Computed values

vdW-DF-C09 run on BN [P6₃/mmc], (0001) plane strained biaxially by +1% finished: calculated direct band gap = 3.464 eV [experiment: BN (hexagonal (h-BN), P63/mmc): smallest direct gap = 6.4 eV (film, 300 K, photocurrent spectroscopy)]
DFT-LDA run on cubic F₂Hg, at 2.5 GPa finished: calculated direct band gap = 0.620 eV
PBEsol+D3 run on beta-ClCu finished: calculated direct band gap = 0.284 eV [experiment: ClCu (F-43m): band gap = 3.4 eV (0 K)]
LAK run on CCa₂LaP [P4mm], (001) plane strained biaxially by +0.75% (remark: doubtful: the gap is so narrow that the bands may be crossed or inverted) finished: calculated direct band gap = 0.730 eV
HSE06@PBE run on SrNb2O6 [P4/mmm], +0.75% biaxial strain in the (001) plane finished: calculated direct band gap = 4.038 eV [experiment: unstrained SrNb2O6 (P21/c): band gap = 4.18 eV (powder, UV-vis diffuse reflectance absorption edge)]
DFT (PBEsol) run on Ba₈H₂OSb₄ [I4/mmm] finished: calculated direct band gap = 0.501 eV
DFT (PBEsol) run on CdZnSSe [P3m1], on the lattice of HgZnSSe finished: calculated direct band gap = 0.530 eV [experiment: Cd0.5Zn0.5S0.5Se0.5 (wurtzite, P63mc): band gap = 2.43 eV (film, 300 K, optical transmission)]
r²SCAN+D3(BJ) run on zinc-blende TeZn, (001) plane strained biaxially by +2% finished: calculated direct band gap = 1.690 eV [experiment: unstrained TeZn (cubic, F-43m): band gap = 2.26 eV (300 K)]